Crystal, Space group, System, Theory, Remark, Result, experiment
AlAg, P4/mmm, -, PBEsol, -, energy of formation -0.04 eV/atom, -
FeB2, Pnma, "+2% biaxial strain in the (010) plane, other dimensions held", PET-OMat-S+D3(BJ) (machine-learned potential), -, lowest optical phonon at the zone centre (negative if imaginary) 212.4 cm⁻¹, -
Sr2BiTaO6, Pmm2, -, PBEsol, -, calculated band gap 1.76 eV, -
TaMo, Pm-3m, -, r²SCAN, -, density of states within about 0.2 eV of the Fermi level 0.612 states/eV per atom; mean Fermi velocity 7.676 10⁵ m/s, -
Li2CdZnP2, R3m, "under biaxial strain of +2% in the (0001) plane, other dimensions fixed", PET-OMAD-S (machine-learned potential), -, "energy relative to the unstrained cell 6.093 meV/atom; mean in-plane stress, positive in tension 2.759 GPa", -
TiSiC2, P3m1, "P3m1 chemical order, 25% hetero-pairs", PBE, -, energy of formation -0.17 eV/atom, -
Cd2Zn3S3Se2, R3m, (0001) plane strained biaxially by +1.6%, LDA, -, lattice constant a 4.013 Å; lattice constant c 48.24 Å; density 4.998 g/cm³; mean distance to the nearest neighbour 2.410 Å; shortest distance from Zn to its first shell of neighbours 2.291 Å; longest distance from Zn to its first shell of neighbours 2.442 Å, -
Y2Sc3N5, C2/m, -, PBEsol, -, lattice constant a 10.85 Å; lattice constant b 3.279 Å; lattice constant c 8.043 Å; density 5.108 g/cm³; mean distance to the nearest neighbour 2.243 Å; β of the conventional cell 119.6 °, -
InSb3Te6, R3m, -, PBE+D3, doubtful: it includes the strain energy of another functional's geometry, energy of formation -0.17 eV/atom, -
HfO2, P42/nmc, -, vdW-DF-cx, -, volume 11.0 Å³/atom, HfO2 (P21/c): volume 11.53 Å³/atom (diffraction)
LiMnF3, Pm-3m, -, WC, -, net moment 0.00 μB/atom, -
Al, I4/mmm, -, PBEsol, -, density of states within about 0.4 eV of the Fermi level 0.396 states/eV per atom; highest zone-centre vibration of the computed cell 357.2 cm⁻¹, -